Calculations on YScF6 (Fm-3m) with PBE0 yield a ΔH_f of -4.26 eV atom⁻¹.
With r2SCAN+rVV10, we obtain for CuMo3S4 (P-1) a magnetization M of 0.00 μ_B/atom.
Calculations on CsLiTl2F6 (F-43m) with HSE06 yield a computed minimum direct energy gap of 4.87 eV.
Calculations on TlBaCl5 (C2/c) with r2SCAN+rVV10 yield a computed E_gap of 2.20 eV.
With r2SCAN+rVV10, we obtain for RbAlC (C2/m) a density ρ of 2.96 g/cc, a formation energy with respect to competing phases of 462 meV/atom and a crystal binding energy relative to isolated atoms of 3.77 eV atom⁻¹.
With PBEsol, we obtain for HfNi2CdSb2 (R3m) a ΔH_f of -0.42 eV atom⁻¹.
With PBE, we obtain for Li4PbO4 (lithium orthoplumbate) (Cmcm) a volume per atom of 11.3 Å³/atom. Measurements on it find a volume of 10.99 Å³/atom (diffraction).
Calculations on TiVF6 (P312) (transition: Curie) with r2SCAN linear response yield a Curie-Weiss temperature from linear response of 111 K, a magnon bandwidth from linear-response theory of 26 meV and a D_sw (linear response) of 110 meV Å².
Calculations on Cs2MgMn2Te4 (P42/nnm) with a study of an altermagnet's splitting in HSE06 (with r2SCAN's k-mesh correction) (remark: from a coarse k-mesh) yield a mean altermagnetic spin-splitting energy calculated with the HSE06 hybrid functional of 0.056 eV.
Calculations on La2Fe3Co2Ni12 (R-3m) with r²SCAN yield a maximum local magnetic moment of 2.91 μ_B, a volume magnetization μ_0M of 0.84 T, an unsigned degree of spin polarisation at E_F of 48 % and a lowest energy among non-FM spin configurations, referenced to FM of 68.2 meV per magnetic atom.
With PBE, we obtain for Na2HgSnS4 (Pc) a ΔH_f of -0.68 eV atom⁻¹.
Calculations on Cr2AlB2 (Pmmn) with PBE yield a magnetization M of 0.00 μ_B/atom.
Calculations on RbTlTe2 (I-4m2) with r²SCAN yield a magnetization M of 0.00 μ_B/atom.
Calculations on KVCl3 (P63/mmc) with r2SCAN+rVV10 yield a maximum local magnetic moment of 2.35 μ_B, a volume magnetization μ_0M of 0.00 T and a lowest energy among non-FM spin configurations, referenced to FM of -178.3 meV per magnetic atom.
Calculations on Fe2CrSi (Fm-3m) with r²SCAN yield a magnetization M of 0.00 μ_B/atom. As measured, it has a saturation moment per atom of 0.525 μB (polycrystal, 5 K, SQUID magnetometry).
Calculations on RbGdPt6B2 (P6/mmm) with r²SCAN yield a shear elastic modulus of 29 GPa and a Young's modulus of 72 GPa.